Simulation summary

According to PBE+U, Gd6Hf3W4Fe (P63/mmc) has a maximum local spin moment of 6.990 Bohr magnetons.
According to DFT (PBE), PdCo (P-3m1) (remark: not the ground state) has a maximum local spin moment of 1.870 Bohr magnetons. Experimentally, Co0.5Pd0.5 (alloy, Fm-3m) has an ordered moment of 1.97 μB (for Co, magnetic diffuse neutron scattering).
According to DFT (PBEsol), VCuCl2F (C2/m) (under 1.5 GPa) (remark: doubtful: it relaxed to a cell whose proportions differ from the given one's by over 8%) has a maximum local spin moment of 2.313 Bohr magnetons.
According to DFT (r2SCAN), KCrH3 (Pm-3m) has a maximum local spin moment of 3.812 Bohr magnetons.
At the DFT (PBE) level, hexagonal DyH3O3 (P63/m) shows a maximum local spin moment of 4.853 Bohr magnetons.
According to DFT (r2SCAN), Li2MgCr3O8 (R-3m) has a maximum local spin moment of 2.110 Bohr magnetons.
According to r²SCAN+D4, Na2LaNdO4 (I-4m2) has a maximum local spin moment of 2.691 Bohr magnetons.
According to DFT (PBE), IrCuF8 (Imm2) has a maximum local spin moment of 1.185 Bohr magnetons.
According to hybrid DFT (HSE06), ZnMnTe2 (Cm) has a maximum local spin moment of 4.399 Bohr magnetons.
At the DFT (PBE) level, MnZnS2 (Cm) (+0.75% (001) biaxial strain) shows a maximum local spin moment of 4.154 Bohr magnetons.
According to PBE+U, SrCo2Ge2O7 (Pmn21) has a maximum local spin moment of 2.680 Bohr magnetons.
According to LDA+U, cubic perovskite KMnF3 has a maximum local spin moment of 4.616 Bohr magnetons. Experimentally, it has an ordered moment of 5.1 μB (perovskite, for Mn, neutron diffraction).
At the HSE03 level, MnTe (P63/mmc) (-1.5% (0001) biaxial strain) (remark: doubtful: the result may owe much to the strain of another method's geometry) shows a maximum local spin moment of 4.254 Bohr magnetons. In the lab, MnTe (P63/mmc) shows an ordered moment of 4.62 μB (for Mn, at 2 K, by neutron diffraction, on a single crystal).
According to PBE+U, Na2Cr2SnO6 (C2/m) has a maximum local spin moment of 2.980 Bohr magnetons.
According to PBE+U, GdFe2Ga9 (P6/mmm) has a maximum local spin moment of 6.990 Bohr magnetons.
At the DFT (r2SCAN) level, NaBaCrO3 (Cmce) shows a maximum local spin moment of 2.820 Bohr magnetons.